First-principles data

Q: What does vdW-DF-C09 give for BiVO4 (I-4m2, tetragonal) (under an applied pressure of 5 GPa)?
A: The volume is 14.0 Å³/atom.
As measured, BiVO4 (Pbcn) at ambient pressure has a volume of 13.46 Å³/atom (diffraction).